crystal & space group & case & functional & atomic volume [Å^3/atom] & experiment \\
\hline
AgMgScTe$_3$ & #8 & - & GGA-PBEsol & 33.0 & - \\
MgLu3O & Pm-3m & - & DFT-LDA & 19.3 & - \\
Ag$_2$GaS$_4$Y & #82 & - & HSE & 24.4 & - \\
AgAlO$_2$ (silver aluminate) & #122 & - & AM05 & 12.6 & AgAlO2 (P63/mmc): volume = 11.09 Å³/atom (diffraction) \\
SiSe2 & I-42d & - & rev-vdW-DF2 & 25.6 & SiSe2 (Ibam): volume = 28.28 Å³/atom (diffraction) \\
TlInSeCl6 & I-4 & -2.4% uniaxial strain along [001] & GGA-PBEsol & 25.5 & - \\
InGa2P3 & P3m1 & - & PET-MAD-S 1.6+D3(BJ) (machine-learned potential) & 21.7 & - \\
Au$_7$Pd & #225 & - & HISS & 17.2 & - \\
CoSiTi & #189 & +2.4% uniaxial strain along [11-20] & DFT-LDA & 12.4 & - \\
Br$_2$O$_2$Sr$_2$Zn & #12 & -1% biaxial strain in the (100) plane & MACE-MPA-0 (machine-learned potential) & 22.1 & - \\
Ge$_3$S$_2$Sn$_2$Te$_3$ & #8 & - & r²SCAN & 27.4 & - \\
ordered Ta$_3$Te$_{1.5}$S$_{0.5}$ & #38 & - & r2SCAN+D3(BJ) & 21.4 & - \\